First-principles data

CdBe2Se3 in Fdd2 by HSE06 -> cell volume per atom 20.4 Å³/atom
strontium gallate (SrGa2O4) in P2_1, (10-1) slab by r2SCAN -> surface formation energy 1.25 J m⁻²
Th3ScN in Pm-3m, (211) slab by r2SCAN -> surface formation energy 1.33 J m⁻²
rutile magnesium fluoride in P4_2/mnm, spin-unpolarized by r2SCAN -> cell volume per atom 10.8 Å³/atom; vs lab value: MgF2 (P42/mnm): volume = 10.88 Å³/atom (diffraction)
ordered Sb2Se0.75S2.25 in P-1, C_{i} center by the study of a defect (r2SCAN+rVV10, against HSE06's band edges) -> formation energy of the defect with the Fermi level at mid-gap, under growth conditions that favour it 3.04 eV, midgap interstitial formation energy E_form relative to the elemental phase 3.04 eV
Cu2Au5In in I4/mmm, (213) slab by r2SCAN -> surface formation energy 0.95 J m⁻²
SiN2 in Pa-3 by HSE06 -> calculated E_gap 6.74 eV
B2 TiZn in Pm-3m by r2SCAN -> bulk elastic modulus 126 GPa
LAMOX (La2Mo2O9) in P1 by r2SCAN -> heat of formation -2.88 eV atom⁻¹
BaSi6N8 in Imm2, (110) slab by r2SCAN -> electron affinity at the semilocal level 0.36 eV, semilocal IP 4.13 eV
Au4Tl3Sn4 in Immm, (001) slab by r2SCAN -> r2SCAN molecular adsorption energy of NH3 -0.41 eV
La3O3(PO4) in C2/m by r2SCAN -> bulk elastic modulus 77 GPa
LiAg3Mn2O6 in C2/m by r2SCAN+U -> rigidity modulus 46 GPa, elastic modulus (E) 124 GPa
YAM (yttrium aluminum monoclinic) by HSE06 -> calculated E_g^dir 6.08 eV, bandgap calculated with spin–orbit coupling (SOC) 6.03 eV
monoclinic zinc diphosphide by r2SCAN+rVV10 -> rigidity modulus 47 GPa, elastic modulus (E) 117 GPa; vs lab value: ZnP2 (P43212): shear modulus = 39.3 GPa (by ultrasound, on a single crystal)
WNiB in Pnma by r2SCAN -> rigidity modulus 178 GPa, elastic modulus (E) 453 GPa
KTiTaO5 in Pnma by PBEsol -> rigidity modulus 38 GPa, elastic modulus (E) 97 GPa
TmCoSi3 in Cmmm by r2SCAN -> cell volume per atom 15.8 Å³/atom
Ca2IrO5 in Pnma by r2SCAN+rVV10 -> rigidity modulus 57 GPa, elastic modulus (E) 144 GPa
NiPdGe in Pnma, (101) slab, spin-unpolarized by r2SCAN -> WF 4.71 eV
β-Mn-type Mo3Al2C by PBEsol -> net spin moment 0.00 μ_B/atom
Ba2Fe6O11 in Pnnm, Co_{i} center by r2SCAN+U -> binding energy of a single interstitial Co atom -1.77 eV, volume occupied by a single inserted Co atom 14.3 Å^3, change in total magnetic moment of the cell on adding one Co atom 3 μB
Sr2CaUO6 in P2_1/c by r2SCAN -> bulk elastic modulus 110 GPa
Co3FeO8 in Immm, (001) slab by RPBE -> RPBE adsorption energy of Cl 0.57 eV